Computed values

Ga2PAs (No. 160), constrained to the In2PAs lattice
functional: DFT-HSE06
computed bandgap: 0.2 eV
measured: unstrained GaP0.5As0.5 (alloy, F-43m): band gap 2.05 eV

W2S3Se (No. 187), P-6m2 chemical order, 15% hetero-pairs
functional: PBE0@PBE
computed bandgap: 2.0 eV

TaP (No. 109), -1.6% [100] uniaxial strain
functional: WC
computed bandgap: 0.0 eV
measured: unstrained TaP (I41md): band gap 0 eV (metallic, no gap)

HfTiO4 (No. 47)
functional: DFT-HSE06
computed bandgap: 3.4 eV
measured: HfTiO4 (orthorhombic, Pbcn): optical gap 3.42 eV (film, annealed, indirect allowed transition, XPS Hf:Ti 0.38:0.62, optical absorption)

WMo3S4Te4 (No. 6), under biaxial strain of +1.5% in the (001) plane, other dimensions fixed
functional: PBE+D3(BJ)
computed bandgap: 0.0 eV

W3MoSe4Te3S (No. 6), +3.38% shear, axes [100] and [010]
functional: DFT (LDA)
computed bandgap: 0.6 eV

GdMn2Sb2 (P-3m1), at 6 GPa
functional: DFT-PBE
computed bandgap: 0.0 eV

MgZnTe2 (P3m1), -2.4% biaxial strain in the (0001) plane
functional: HSE06@PBE
computed bandgap: 2.4 eV

PtSSe, two-dimensional (2D) nanosheet
functional: revTPSS
computed bandgap: 1.6 eV

SrPSe3 (No. 14), (001) plane strained biaxially by -0.75%
functional: HSE06@PBE
computed bandgap: 3.1 eV

CuBiBr2I2 (No. 10), 1.5 GPa
functional: LDA+U
computed bandgap: 0.9 eV

LaLuIn2O6 (No. 121)
functional: HSE03
computed bandgap: 3.4 eV